{"formula": "orthorhombic VNiPt", "sg": "Pmmm, #47", "xc": "DFT (r2SCAN)", "interband ε2 (0.5 eV)": 48, "interband ε2 (0.75 eV)": 34, "interband ε2 (1 eV)": 38, "interband ε2 (1.25 eV)": 39, "interband ε2 (1.5 eV)": 37, "interband ε2 (2 eV)": 43}
{"formula": "orthorhombic cobalt(III) phosphate", "sg": "Pna2_1, #33", "xc": "r2SCAN+U shifted to the HSE06 gap", "onset of direct absorption at 1 per μm [eV]": 3.07, "calculated onset above band gap [eV]": 0.00, "onset of direct absorption at 10 per μm [eV]": 3.12, "direct absorption at 589 nm [per μm]": 0.00, "efficiency of an ideal solar cell 0.5 μm thick by direct absorption [%]": 3.8}
{"formula": "Y2ScTe4", "sg": "C2/m", "xc": "r2SCAN+rVV10", "volume [Å³/atom]": 31.6}
{"formula": "monoclinic BaGaSbS4", "sg": "P2_1/m, #11", "xc": "r2SCAN+rVV10", "hole mass (along b) [m_e]": 0.74, "hole mass (at 3° from [101]) [m_e]": 1.8, "hole mass (at 13° from [10−1]) [m_e]": 7.1}
{"formula": "MgZn2-type SmRe2", "xc": "DFT (r2SCAN)", "nearest neighbours (Re–Re) [Å]": 2.67, "nearest neighbours (Sm–Re) [Å]": 3.17}
{"formula": "YCu2Si2", "sg": "P4/nmm", "xc": "DFT (r2SCAN)", "absorption of a small sphere in water (400 to 700 nm) [μm²/μm³]": 14, "absorption of a small sphere in water (700 to 1350 nm) [μm²/μm³]": 6.8}
{"formula": "HoO(NO3)", "sg": "Pcca", "xc": "r2SCAN+rVV10 shifted to the HSE06 gap", "refractive index at long wavelengths": 1.85, "electronic permittivity": 3.42, "refractive index at 589 nm": 1.88, "birefringence at long wavelengths": 0.146, "birefringence at 589 nm": 0.161, "Abbe number": 38}
{"formula": "tetragonal La2MgAg3Al4", "sg": "P-4m2, #115", "xc": "DFT (r2SCAN)", "electrons per atom (filled shells, Al 3p)": 2.5, "band centre from the Fermi level (filled shells, Al 3p) [eV]": -2.13}
{"formula": "tetragonal Tl2HgCl2F2", "sg": "I4/mmm, #139", "xc": "r2SCAN+rVV10", "calculated least direct gap with spin-orbit coupling [eV]": 3.07}
{"formula": "rhombohedral Ba4RhRe2O12", "sg": "R3m, #160", "xc": "DFT (r2SCAN)", "nearest neighbours (Re–O) [Å]": 1.82, "nearest neighbours (Rh–O) [Å]": 2.01, "nearest neighbours (Ba–O) [Å]": 2.82}
{"formula": "Cs4La3BiS8", "sg": "R-3m", "xc": "hybrid DFT (HSE06)", "calculated band gap [eV]": 3.10}
{"formula": "tetragonal Nb6RuPd", "sg": "I4/mmm, #139", "xc": "DFT (r2SCAN)", "permittivity at 633 nm (ε1)": -12, "permittivity at 633 nm (ε2)": 33}
{"formula": "trigonal RbGaHfBr6", "sg": "P-31c, #163", "xc": "r2SCAN+rVV10", "electrons per atom (filled shells, Rb 4p)": 6.0, "band centre from the valence band top (filled shells, Rb 4p) [eV]": -9.98, "electrons per atom (filled shells, Ga 4s)": 1.9, "band centre from the valence band top (filled shells, Ga 4s) [eV]": -2.65, "electrons per atom (filled shells, Ga 4p)": 0.9, "electrons per atom (filled shells, Hf 5d)": 2.5}
{"formula": "orthorhombic SrCu2GeSe4", "sg": "Pmn2_1, #31", "xc": "r2SCAN+rVV10 shifted to the HSE06 gap", "calculated onset above band gap [eV]": 0.13, "onset of direct absorption at 10 per μm [eV]": 2.39, "direct absorption at 589 nm [per μm]": 3.7, "efficiency of an ideal solar cell 0.5 μm thick by direct absorption [%]": 24.5}
{"formula": "NbRhZn2", "sg": "F-43m", "xc": "DFT (r2SCAN)", "interband onset [eV]": 0.58, "plasmonic quality −ε1/ε2 at 633 nm": 0.09, "sunlight absorbed by an opaque piece [%]": 40, "daylight through a 10 nm film [%]": 12, "mean interband ε2 from 800 to 2500 nm": 16}
{"formula": "cubic NpGe3", "sg": "Pm-3m, #221", "case": "237Np Mössbauer parameters", "xc": "DFT (r2SCAN)", "isomer shift against NpAl2 (Np) [mm/s]": 10}
{"formula": "tetragonal MnRhGa2", "sg": "P4/mmm, #123", "xc": "DFT (r2SCAN)", "electrons per atom (filled shells, Ga 4p)": 2.3, "band centre from the Fermi level (filled shells, Ga 4p) [eV]": -4.38}
{"formula": "monoclinic zinc phosphorus trisulfide", "sg": "C2/m, #12", "xc": "r2SCAN+SOC", "valence spin splitting [meV]": 0.00, "valence spin splitting coefficient α [eV Å]": 0.00, "conduction spin splitting [meV]": 0.00, "conduction spin splitting coefficient α [eV Å]": 0.00}
{"formula": "orthorhombic Nb14RhGa", "sg": "Cmmm, #65", "xc": "DFT (r2SCAN)", "resistivity times mean free path along worst axis [×10⁻¹⁶ Ω m²]": 16.1}
{"formula": "monoclinic KSc5Se8", "sg": "C2/m, #12", "xc": "r2SCAN+rVV10 shifted to the HSE06 gap", "refractive index at 589 nm (at 13° from c)": 2.91, "refractive index at 589 nm (at 28° from a)": 3.01, "refractive index at 589 nm (along b)": 3.12}
{"formula": "CuTe2I", "sg": "P21/c", "xc": "r2SCAN+rVV10", "volume [Å³/atom]": 31.4, "experiment": "volume = 30.99 Å³/atom (diffraction)"}
{"formula": "tetragonal Al2Te5", "sg": "I4/m, #87", "xc": "r2SCAN+rVV10", "energy above hull [meV/atom]": 0.0, "cohesive energy [eV/atom]": 3.24, "density [g/cm³]": 5.16, "formation energy with spin-orbit coupling [eV/atom]": -0.377}
{"formula": "Ti2MoAl2", "sg": "C2/m", "xc": "DFT (r2SCAN)", "colour CIELAB (L*)": 80, "colour CIELAB (a*)": 1, "colour CIELAB (b*)": 2, "colour CIELAB (C*)": 2}
{"formula": "triclinic Zr6ZnO", "sg": "P-1, #2", "xc": "DFT (r2SCAN)", "permittivity at 633 nm (ε1)": 0.51, "permittivity at 633 nm (ε2)": 25}
{"formula": "FeIr", "sg": "Pm-3m", "xc": "DFT (r2SCAN)", "net magnetic moment [μB/atom]": 0.00}
{"formula": "tetragonal Nb5Si2As", "sg": "I4/mcm, #140", "xc": "DFT (r2SCAN)", "electrons per atom (filled shells, As 4p)": 3.5, "band centre from the Fermi level (filled shells, As 4p) [eV]": -4.90}
{"formula": "rhombohedral Mn3Cr3Se8", "sg": "R-3m, #166", "xc": "DFT (r2SCAN)", "states at the Fermi level per eV per atom of its element (Mn 3d)": 0.19, "states at the Fermi level per eV per atom of its element (Cr 3d)": 0.067, "states at the Fermi level per eV per atom of its element (Se 4p)": 0.20}
{"formula": "tetragonal Sc5Ru4Al", "sg": "P4/mmm, #123", "xc": "DFT (r2SCAN)", "unscreened plasma energy of free electrons [eV]": 5.71, "least unscreened plasma energy over polarisations [eV]": 4.62, "lowest plasmon [eV]": 11.97, "sunlight absorbed by an opaque piece [%]": 43, "daylight through a 10 nm film [%]": 29, "width of hyperbolic range [eV]": 0.00}
{"formula": "monoclinic MgPdZn3", "sg": "P2_1/m, #11", "xc": "DFT (r2SCAN)", "states at the Fermi level per eV per atom of its element (Pd 4d)": 0.11, "states at the Fermi level per eV per atom of its element (Zn 3d)": 0.005}
{"formula": "tetragonal CuAg4Au4", "sg": "I4/mmm, #139", "xc": "DFT (r2SCAN)", "calculated band gap [eV]": 0.00}
{"formula": "Sc2CuAgSn2", "sg": "P3m1", "xc": "DFT (r2SCAN)", "absorption of a small sphere in water (400 to 700 nm) [μm²/μm³]": 13, "absorption of a small sphere in water (700 to 1350 nm) [μm²/μm³]": 3.0}
{"formula": "hexagonal Hf3C2P", "sg": "P6_3/mmc, #194", "xc": "DFT (r2SCAN)", "unscreened plasma energy of free electrons [eV]": 4.26, "least unscreened plasma energy over polarisations [eV]": 1.78, "lowest plasmon [eV]": 20.43, "sunlight absorbed by an opaque piece [%]": 50, "daylight through a 10 nm film [%]": 20, "width of hyperbolic range [eV]": 0.66}